With LDA, we obtain for ordered GeS₀.₂₅Se₀.₅Te₀.₂₅ (space group Pm, monoclinic) (remark: doubtful: it includes the strain energy of another functional's geometry) a heat of formation of -0.18 eV atom⁻¹. Calculations on anti-NiAs-type niobium(III) nitride (input structure in space group P63/mmc) with r2SCAN yield a heat of formation of -1.36 eV atom⁻¹. Measurements on NbN (phase not stated) find a formation enthalpy of -1.28 eV/atom (298 K). With PET-OMat-S (machine-learned potential), we obtain for Zn₂Hg₃MgTe₆ (space group P3m1, trigonal) a heat of formation of -0.36 eV atom⁻¹. With LDA, we obtain for ReMoSe₄ (space group P6̄m2, hexagonal) (remark: doubtful: it includes the strain energy of another functional's geometry) a heat of formation of -0.42 eV atom⁻¹. With PBE, we obtain for CaGe2SiS5 (space group Cm) a heat of formation of -0.62 eV atom⁻¹. Calculations on La2CoVO6 (space group P21/c) with PBE+U yield a heat of formation of -3.03 eV atom⁻¹. Calculations on WNbCN (space group R3m) with PET-OMAD-S (machine-learned potential) yield a heat of formation of -0.48 eV atom⁻¹. With PET-MAD-S 1.6 (machine-learned potential), we obtain for ordered Sn₀.₁₂₅Ge₀.₁₂₅Si₀.₇₅ (space group P3m1, trigonal) a heat of formation of 0.10 eV atom⁻¹. With PBEsol, we obtain for CuCo₂Li₃O₆ (space group C2/m, monoclinic) a heat of formation of -1.44 eV atom⁻¹. With PBE, we obtain for scheelite zirconium orthogermanate a heat of formation of -2.53 eV atom⁻¹. Calculations on calcium trisulfide (space group Pmm2, orthorhombic) with r2SCAN (remark: doubtful: it includes the strain energy of another functional's geometry) yield a heat of formation of -0.94 eV atom⁻¹. Calculations on Mg₂PbSe₃ (space group P3̄m1, trigonal) with PBE yield a heat of formation of -0.98 eV atom⁻¹. Calculations on Zn₁₀Ru₂Gd (space group Cmcm, orthorhombic) with PBE+U yield a heat of formation of -0.16 eV atom⁻¹. With TPSS, we obtain for wurtzite CdSe (space group P63mc) a heat of formation of -0.60 eV atom⁻¹. Measurements on it find a formation enthalpy of -144 kJ/mol (at 298 K, from vapour pressures and emf measurements). With SevenNet-l3i5 (machine-learned potential), we obtain for ReTe2 (space group P63/mmc) (remark: doubtful: it includes the strain energy of another functional's geometry) a heat of formation of 0.13 eV atom⁻¹. Calculations on ordered Sr₀.₅Ca₀.₅TaO₃ (space group P4/mmm, tetragonal) with SevenNet-0 (machine-learned potential) yield a heat of formation of -2.84 eV atom⁻¹. With LDA, we obtain for GaBS2 (space group P-6m2) a heat of formation of -0.44 eV atom⁻¹. Calculations on TlYRbCsCl₆ (space group F4̄3m, cubic) with rev-vdW-DF2 yield a heat of formation of -2.12 eV atom⁻¹. Calculations on InCuAg₂ (space group P3m1, trigonal) with r2SCAN (remark: doubtful: it includes the strain energy of another functional's geometry) yield a heat of formation of 0.14 eV atom⁻¹. With PBE, we obtain for ordered In₀.₇₅Ga₀.₂₅Sb (space group P4̄3m, cubic) a heat of formation of -0.12 eV atom⁻¹. Calculations on Ag2Bi2Se3S (space group Imm2) with LDA yield a heat of formation of -0.21 eV atom⁻¹. With PBEsol, we obtain for ZrSnS2Se2 (space group P-3m1) (remark: doubtful: it includes the strain energy of another functional's geometry) a heat of formation of -0.90 eV atom⁻¹. Calculations on ordered HfSn₀.₅Si₀.₅O₄ (space group I4̄m2, tetragonal) with r²SCAN+D3(BJ)-ATM yield a heat of formation of -3.00 eV atom⁻¹. With PBEsol, we obtain for antiperovskite PbCa₃O (space group Pm3̄m, cubic) a heat of formation of -1.64 eV atom⁻¹.